First-principles data

Ba2ReNiO6 (space group Fm-3m) / GGA-PBEsol (remark: doubtful) / average distance from the Re site to its 6 nearest neighbors 1.911 Å
cubic Fe3 Sn1 (space group Pm3̄n, no. 223) / r²SCAN / cell volume per atom 14.2 Å^3/atom [measured: Fe3 Sn1 (P63/mmc): volume 13.98 Å³/atom (diffraction)]
trigonal Mg1 Rh2 Sn2 Y1 (space group P3̄m1, no. 164) / WC / density of states within about 0.2 eV of the Fermi energy 0.479 states/eV per atom
trigonal Al2 Cr1 Nb3 Si2 (space group P3m1, no. 156) / MS0 / density of states within about 0.2 eV of the Fermi energy 0.559 states/eV per atom